DFT results

CaSr4 in R-3m
functional: PET-OMAD-S (machine-learned potential)
remark: without LO-TO splitting
top zone-centre optical mode: 123 cm-1

Ni2SSe in P-6m2
functional: PET-MAD-S 1.6 (machine-learned potential)
remark: without LO-TO splitting
top zone-centre optical mode: 249 cm-1

HfZrO4 in R-3m, at 4.5 GPa
functional: MACE-MPA-0 (machine-learned potential)
remark: without LO-TO splitting
top zone-centre optical mode: 588 cm-1

t-ZrO2
functional: DFT (PBEsol)
remark: without LO-TO splitting
top zone-centre optical mode: 641 cm-1
experiment: highest zone-centre phonon 648 cm⁻¹ (tetragonal, powder, Raman spectroscopy)

TaNb3Sb4 in Pmm2
functional: DFT (PBE)
remark: without LO-TO splitting
top zone-centre optical mode: 229 cm-1

HfZr3C2Ge2 in Cmm2
functional: SevenNet-0 (machine-learned potential)
remark: doubtful: it relaxed to a cell whose proportions differ from the given one's by over 8%; without LO-TO splitting
top zone-centre optical mode: 672 cm-1

BiInSe3, isolated sheet, +3% biaxial strain in its plane
functional: DFT (PBEsol)
remark: without LO-TO splitting
top zone-centre optical mode: 183 cm-1

AlB3N2Sb2 in Cm
functional: PET-MAD-S 1.6 (machine-learned potential)
remark: without LO-TO splitting
top zone-centre optical mode: 1234 cm-1

CdHgZn2S4 in P3m1
functional: DFT (PBE)
remark: without LO-TO splitting
top zone-centre optical mode: 317 cm-1

cinnabar-type HgSe, +1.5% biaxial strain in the (0001) plane
functional: PBE+D3(BJ)
remark: without LO-TO splitting
top zone-centre optical mode: 211 cm-1
experiment: unstrained HgSe (F-43m): highest zone-centre phonon 133 cm⁻¹ (90 K, Raman scattering)

Rb2Ca2Cl5Br in Cmmm, on the lattice of Cs2Ca2Cl5Br
functional: PET-MAD-S 1.6+D3(BJ) (machine-learned potential)
remark: without LO-TO splitting
top zone-centre optical mode: 284 cm-1

HfTiN2 in P4/mmm
functional: revPBE
remark: without LO-TO splitting
top zone-centre optical mode: 529 cm-1

Cd4TeSeS2 in Cm
functional: SevenNet-l3i5 (machine-learned potential)
remark: without LO-TO splitting
top zone-centre optical mode: 244 cm-1

MnRh2NiAl4 in Cmmm
functional: SevenNet-l3i5 (machine-learned potential)
remark: without LO-TO splitting
top zone-centre optical mode: 374 cm-1

hcp Sn in P63/mmc
functional: DFT (PBEsol)
remark: without LO-TO splitting
top zone-centre optical mode: 114 cm-1
experiment: Sn (β-Sn, I41/amd): highest zone-centre phonon 132.5 cm⁻¹ (Γ5 mode, neutron scattering)

NbS2, isolated sheet
functional: PET-OMat-S (machine-learned potential)
remark: without LO-TO splitting
top zone-centre optical mode: 374 cm-1

K3Cl2Br in P-3m1, -2% biaxial strain in the (0001) plane
functional: DFT (PBE)
remark: without LO-TO splitting
top zone-centre optical mode: 129 cm-1

LiH in Fm-3m, -3% uniaxial strain along [110]
functional: PBE+D3(BJ)
remark: without LO-TO splitting
top zone-centre optical mode: 745 cm-1
experiment: unstrained LiH (Fm-3m): highest zone-centre phonon 590.4 cm⁻¹ (zone-centre TO phonon)

Cu4Br3Cl in Pm-3m
functional: GFN1-xTB (tight binding)
remark: without LO-TO splitting
top zone-centre optical mode: 175 cm-1

CsCl-type AgLa, +2% biaxial strain in the (001) plane
functional: DFT (PBE)
remark: without LO-TO splitting
top zone-centre optical mode: 94 cm-1

InAl2 in I4/mmm
functional: PET-OMAD-S (machine-learned potential)
remark: without LO-TO splitting
top zone-centre optical mode: 257 cm-1

SnGeSe2, isolated sheet
functional: PET-OMAD-S (machine-learned potential)
remark: without LO-TO splitting
top zone-centre optical mode: 213 cm-1

InGaSeTe in R3m
functional: SevenNet-0+D3(BJ) (machine-learned potential)
remark: without LO-TO splitting
top zone-centre optical mode: 236 cm-1

PtPdSi in F-43m
functional: DFT (PBE)
remark: without LO-TO splitting
top zone-centre optical mode: 312 cm-1

SrCaRu2O6 in I-42m
functional: SevenNet-l3i5 (machine-learned potential)
remark: without LO-TO splitting
top zone-centre optical mode: 560 cm-1

Li2TaNbO6 in R3
functional: DFT (r2SCAN)
remark: without LO-TO splitting
top zone-centre optical mode: 903 cm-1

Ti4AlN3 in P63/mmc, -1% biaxial strain in the (0001) plane
functional: DFT (PBEsol)
remark: without LO-TO splitting
top zone-centre optical mode: 635 cm-1
experiment: unstrained Ti4AlN3 (P63/mmc): highest zone-centre phonon 596 cm⁻¹ (highest Raman-active mode, E1g, Raman spectroscopy)

SnTi3CGe3 in Cm
functional: SevenNet-0 (machine-learned potential)
remark: doubtful: it relaxed to a cell whose proportions differ from the given one's by over 8%; without LO-TO splitting
top zone-centre optical mode: 594 cm-1

ThCN in C2/m, +1% biaxial strain in the (100) plane
functional: DFT (r2SCAN)
remark: without LO-TO splitting
top zone-centre optical mode: 1895 cm-1

CoNiSi2 in P4/mmm
functional: DFT (PBEsol)
remark: without LO-TO splitting
top zone-centre optical mode: 394 cm-1

Li2NbSbO6 in R-3
functional: DFT (PBE)
remark: without LO-TO splitting
top zone-centre optical mode: 804 cm-1

BiAl3O6 in Pm
functional: SevenNet-l3i5 (machine-learned potential)
remark: without LO-TO splitting
top zone-centre optical mode: 1083 cm-1